First-principles data

Crystal	Symmetry	System	Functional	Remark	Result	measured
Cs4Cu2Cd5S8 (cesium copper cadmium sulfide)	C2	-	DFT (r2SCAN)	-	computed VBM–CBM gap 1.60 eV	-
cubic ZIS	-	-	r2SCAN+rVV10	-	mass per unit volume 4.72 g/cm3; E_compound − E_competing phases -9 meV per atom; cohesive energy 3.59 eV atom⁻¹	density = 4.74 g/cm³ (spinel, prepared at 40 kbar and 670 K, quenched)
Ba3SrSc2Ta2O12	P21/m	-	DFT (r2SCAN)	without LO-TO splitting	highest-frequency Γ mode without LO–TO splitting 835 cm⁻¹	-
PbLaCuSe3	Pnma	-	hybrid DFT (HSE06)	-	net spin moment 0.00 Bohr magnetons per atom	-
La2Cu2O5 (lanthanum copper oxide)	Pbam	-	r2SCAN+U	-	computed direct gap Eg^dir 1.79 eV; bandgap calculated with spin–orbit coupling (SOC) 1.57 eV	-
olivine-type beryllium aluminate	-	start: r²SCAN, carriers: holes	G₀W₀@r2SCAN, with spin-orbit coupling where it matters, at 300 K	-	p-type DOS effective mass md* at the G₀W₀ level 2.15 m_e	-
RhAgP8 (rhodium silver phosphide)	P-1	-	a learned potential, on a structure that the potential relaxed and DFT didn't	-	mean atomic volume of the structure optimised with a machine-learned potential and not with DFT 16.89 Å3/atom; MLIP formation energy (MLIP-relaxed structure, no DFT relaxation) -0.181 eV atom⁻¹; MLP-predicted formation energy with respect to competing phases for a structure relaxed by the MLP only, without DFT 85 meV per atom	-
NiHfO3 (nickel hafnium oxide)	R3c	-	r2SCAN+U	-	formation enthalpy -2.77 eV atom⁻¹	-
NbMoO4 (niobium molybdenum oxide)	P21212	-	r2SCAN+U	-	maximum local magnetic moment 1.66 Bohr magnetons; magnetisation μ0M 0.00 T; energy by which FM order is favored over the best competing order -17 meV per magnetic atom	-
orthorhombic LaGaO3	Pnma	wavelength: 193, thickness: 2000, diameter: 80, bias: 5, gap: HSE06, bands: semilocal, shift: 0.55	a photodiode's simulation (drift-diffusion from r2SCAN and HSE06, with an input set by hand)	with an input set by hand	PD bandwidth 3.91 GHz; quantum efficiency η at λ = 193 nm 100 %; bandwidth-efficiency product 3.91 GHz; photocurrent density at saturation 1070.1 A/cm²	-
CdZn3Se4 (cadmium zinc selenide)	Pmn21	(2 3 0) facet	r2SCAN+rVV10	-	surface energy γ 0.48 J/m²	-
Ba(O2)3	C2/c	-	DFT (r2SCAN)	-	maximum local magnetic moment 0.47 Bohr magnetons; magnetisation μ0M 0.41 T; energy by which FM order is favored over the best competing order 2 meV per magnetic atom	-
titanite (calcium titanium silicate)	C2/c	-	hybrid DFT (HSE06)	-	formation enthalpy -3.18 eV atom⁻¹	CaTiSiO5 (sphene): formation enthalpy = -2603.3 kJ/mol (298 K)
Ti3GeO	Cmcm	spin-orbit: if heavy	DFT (r2SCAN)	-	line resistivity at 8 nm linewidth and 300 K (square cross-section, r2SCAN with any spin-orbit coupling correction) 53.3 μΩ cm	-
CsAlS2 (cesium aluminum sulfide)	C2/c	-	DFT (r2SCAN)	-	cell volume per atom 31.3 Å3/atom	-
Pb4La4Ti7O24 (lead lanthanum titanium oxide)	I4/mmm	-	r2SCANh	-	net spin moment 0.00 Bohr magnetons per atom	-
TlFe2Te2 (thallium iron telluride)	Cmmm	-	DFT (r2SCAN)	-	net spin moment 0.00 Bohr magnetons per atom	-
Sr2VWO6	Fm-3m	-	DFT (r2SCAN)	-	cell volume per atom 12.3 Å3/atom	-
Ba3AlN3 (barium aluminum nitride)	P21/c	-	hybrid DFT (HSE06)	-	computed VBM–CBM gap 2.14 eV	-
TiV9W2Si4 (titanium vanadium tungsten silicide)	P-4m2	-	DFT (r2SCAN)	-	net spin moment 0.00 Bohr magnetons per atom	-
Al4SnTe4	Pa-3	(201) surface	DFT (r2SCAN)	-	surface energy γ 0.46 J/m²	-
intermetallic Tm2RuIr3	P63/mmc	-	DFT (r2SCAN)	-	mass per unit volume 16.23 g/cm3; E_compound − E_competing phases -13 meV per atom; electronic DOS g(EF) 0.78 per eV per atom	-
1T-TaSe2	P-3m1	-	rev-vdW-DF2	-	cell volume per atom 21.8 Å3/atom	TaSe2 (P63/mmc): volume = 21.58 Å³/atom (diffraction)
Bi2Sb (bismuth antimonide)	Pmma	-	r2SCAN+rVV10	-	cell volume per atom 33.7 Å3/atom	-
Be3TeSe2	Cmc21	-	DFT (r2SCAN)	-	electronic part of the relative permittivity at the r²SCAN level 6.09	-
dicobalt boride	I4/mcm	(0 0 1) facet	DFT (r2SCAN)	-	surface energy γ 2.79 J/m²	-
CaPtO3 (calcium platinum oxide)	Cmcm	-	r2SCAN, Reuss's bound at 300 K	-	Reuss bulk modulus KR at 300 K (r2SCAN) 160.2 GPa	-
monoclinic sodium nickel oxide	-	-	r2SCAN+U	-	maximum local magnetic moment 0.99 Bohr magnetons; magnetisation μ0M 0.00 T; energy by which FM order is favored over the best competing order -4.3 meV per magnetic atom	ordered moment = 1 μB (monoclinic Jahn-Teller distorted layered structure, powder, for Ni, neutron diffraction)
Cs5SnBi2P	P21/c	-	hybrid DFT (HSE06)	-	computed VBM–CBM gap 0.91 eV	-
Ca3FeN3 (calcium iron nitride)	P63/m	-	hybrid DFT (HSE06)	-	computed VBM–CBM gap 0.44 eV	-
intermetallic BaAu	Cmcm	-	DFT (r2SCAN)	-	cell volume per atom 33.7 Å3/atom	BaAu (Pnma): volume = 32.83 Å³/atom (diffraction)
ZnAl2GeN4	Pmn21	-	evGW0 from r2SCAN	-	evGW0 direct band gap 5.09 eV	-